DFT results

[PET-OMat-S (machine-learned potential)] rhombohedral AuGa3Zr2 [R-3m]: volume = 18 Å³/atom
[PBEsol] orthopyroxene GeMgO3, (001) in-plane biaxial strain of -1.5%: volume = 11 Å³/atom [expt.: unstrained GeMgO3 (C2/c): volume 10.88 Å³/atom (293 K, diffraction)]
[HSE06] cubic Be3MgSe4 [P-43m], (001) in-plane biaxial strain of -1.5%: volume = 19 Å³/atom
[r²SCAN+rVV10] monoclinic C12H16CdN2S8 [C2/m], (010) in-plane biaxial strain of +0.8%: volume = 14 Å³/atom
[EAM (force field)] orthorhombic Co5Pt6 [Immm] (remark: doubtful: it relaxed to a cell whose proportions differ from the given one's by over 8%): volume = 13 Å³/atom
[r²SCAN] tetragonal CrPd9Ta2 [P4/mmm]: volume = 15 Å³/atom
[PET-MAD-S 1.6 (machine-learned potential)] RaAgSF [P4/nmm]: volume = 23 Å³/atom
[HSE06] monoclinic AsPSb2Si2Zn2 [C2], (001) in-plane biaxial strain of +1.5%: volume = 24 Å³/atom
[HSE06] CGaNb2 MAX phase [P63/mmc]: volume = 14 Å³/atom
[r²SCAN] rhombohedral Ge3PbTe4 [R3m], under an applied pressure of 2 GPa: volume = 29 Å³/atom
[LDA] tetragonal HfO4Pb2 [I4/mmm]: volume = 15 Å³/atom
[PBEsol] tetragonal P5ScY4 [I4/m]: volume = 21 Å³/atom
[rev-vdW-DF2] GaSb [I-4m2]: volume = 25 Å³/atom
[PET-MAD-S 1.6 (machine-learned potential)] Ga3B3As4Bi2 [P3m1]: volume = 20 Å³/atom
[mBEEF] trigonal AuPdSb2 [P-3m1], under an applied pressure of 1 GPa: volume = 21 Å³/atom
[PBEsol] tetragonal Ni2Pd9Se [P4/mmm]: volume = 14 Å³/atom
[BEEF-vdW] rhombohedral PtRu [R-3m]: volume = 15 Å³/atom
[HSE06] Ba2InBi5 [I4mm], -3.6% uniaxial strain along [110]: volume = 34 Å³/atom
[PET-OMat-S+D3(BJ) (machine-learned potential)] ScAuV2O7 [C2]: volume = 14 Å³/atom
[PBEsol] FeCo4Sn5 [P4/mmm]: volume = 15 Å³/atom
[r²SCAN] anti-CdI2-type CTa2: volume = 14 Å³/atom [expt.: volume 13.77 Å³/atom (293 K, diffraction)]
[HSE06] 2H-YCuO2 [P63/mmc]: volume = 15 Å³/atom
[MACE-MPA-0 (machine-learned potential)] NiRuF6 [P312], -3% uniaxial strain along [1-100]: volume = 12 Å³/atom
[PBEsol] trigonal Co7Ni2Pd [P3m1]: volume = 11 Å³/atom
[PBEsol] hexagonal N2PbTi4Zn [P-6m2], (0001) in-plane biaxial strain of -0.8%: volume = 14 Å³/atom
[r²SCAN] orthorhombic B4Co2Mn [Immm], 90° spiral magnetic order (remark: doubtful): volume = 8 Å³/atom
[PBEsol] tetragonal Bi2GeHg [I-42d], +0.8% uniaxial strain parallel to [110]: volume = 35 Å³/atom
[PET-OMat-S (machine-learned potential)] orthorhombic CuV9 [Cmmm]: volume = 13 Å³/atom
[r²SCAN] Ba3SrPb2O6 [P-3m1]: volume = 21 Å³/atom
[BEEF-vdW] Mn6NiBi2 [P-62m] (remark: not the ground state): volume = 19 Å³/atom
[rev-vdW-DF2] hexagonal NbSe8W3 [P-6m2]: volume = 21 Å³/atom
[PBEsol] monoclinic Cu2Se3Si [P21/c], (001) in-plane biaxial strain of -0.75%: volume = 20 Å³/atom